## CaPtGa [P-6m2], (11-20) surface, 8.6 Å film
HISS results
density of states N(E) averaged over approximately EF ± 0.2 eV: 0.484 states/eV per atom

## Fe2Co2Pd4As3P [Fmm2]
OFR2 results
density of states N(E) averaged over approximately EF ± 0.4 eV: 0.804 states/eV per atom

## CuIn2AsS2 [I-4m2]
HSE06 results
computed largest energy gap near the Fermi level: 0.718 eV
computed electronic gap between occupied and empty levels: 0.718 eV

## RbKS [Pnma]
GW (G0W0 from r²SCAN) results
computed largest energy gap near the Fermi level: 3.991 eV
computed electronic gap between occupied and empty levels: 3.991 eV

## (110) LaAgInGa surface [F-43m], 7.5 Å thick
r2SCAN results
E_surf: 0.77 J m⁻²

## Co6Mg3AlSi2 [Immm]
HSE06 results
transverse sound velocity vt of the polycrystalline aggregate: 4.620 km s⁻¹
θD from the mean sound velocity: 676.2 K

## NbC [P63/mmc]
HSE06 results
density of states N(E) averaged over approximately EF ± 0.4 eV: 0.320 states/eV per atom

## ε-TiO, In-for-Ti substitution (6-fold site), 1 of 18 replaced
OFR2 results
density of states N(E) averaged over approximately EF ± 0.4 eV: 0.166 states/eV per atom

## LaZnGa3 [I4mm], Al substituting for Ga (5-fold site), 1 in 15
WC results
density of states N(E) averaged over approximately EF ± 0.4 eV: 0.273 states/eV per atom

## NaNb3O8 [Ibam]
HSE06 results
remark: doubtful: it includes the strain energy of another functional's geometry
formation energy from the elements: -2.73 eV/atom

## TaAl2 [Pnma], neutral Al vacancy (site 1 of 2), in the tantalum-rich limit, using a cell of 24 atoms
LDA results
remark: doubtful: it includes the strain energy of another functional's geometry
formation enthalpy: 2.02 eV

## CdS [Cmc2_1]
Stillinger-Weber (force field) results
volume: 24.8 Å3/atom
experiment: CdS (F-43m): volume 24.81 Å³/atom (diffraction)